Computed values

In2Ga4PAs5 (Pmm2) / B3LYP / lowest ω_opt(Γ) (< 0 if imaginary): 52.64 cm^-1
PbCdSe2 (P3m1) / GLLB-SC / calculated band-gap energy: 1.75 eV
Sc₂RuMg₂ (I4/mmm) / PET-OMat-S (machine-learned potential) (remark: without LO-TO splitting) / highest-frequency Γ mode without LO–TO splitting: 297 cm^-1
ZrCdGa2 (P4/mmm) / PET-OMat-S (machine-learned potential) / GH: 44.28 GPa / polycrystalline Young's modulus (Hill): 113.9 GPa / c11: 136.9 GPa / c12: 75.12 GPa / c13: 53.11 GPa / c33: 163.9 GPa
Ag2Zn (I4/mmm), -1.2% biaxial strain in the (100) plane / HSE12s (remark: without LO-TO splitting) / highest-frequency Γ mode without LO–TO splitting: 157 cm^-1
brookite titanium dioxide (Pbca), -1.6% [001] uniaxial strain / HSE06 hybrid DFT / calculated smallest valence-to-conduction band gap at the same k-point: 3.865 eV; vs experiment: unstrained TiO2 (brookite, Pbca): band gap = 3.0 eV
B3 beryllium selenide, (001) in-plane biaxial strain of +3%, no out-of-plane cell relaxation / r2SCAN meta-GGA / mean distance to the closest neighbouring atom: 2.282 Å / d_min(Be–first shell): 2.282 Å / first-shell Be bond distance (max.): 2.282 Å
Sr₂Li₂SSeF₂ (P4mm) / SevenNet-l3i5 (machine-learned potential) / mean atomic volume: 18.7 Å³ per atom
CuTlGeS₄ (I4̄) / DFT-LDA / ΔEf: -0.38 eV/atom
β-yttrium disilicate (C2/m) / DFT-LDA / mean atomic volume: 12.6 Å³ per atom; vs experiment: volume = 12.92 Å³/atom (280 K, diffraction)
Rh₂GaB₂ (I4/mmm) / r2SCAN-L / DOS within ~0.2 eV of EF: 0.331 states/eV per atom
stannite Cu₂CdSiTe₄ / MACE-MPA-0+D3(BJ) (machine-learned potential) / ΔEf: -0.10 eV/atom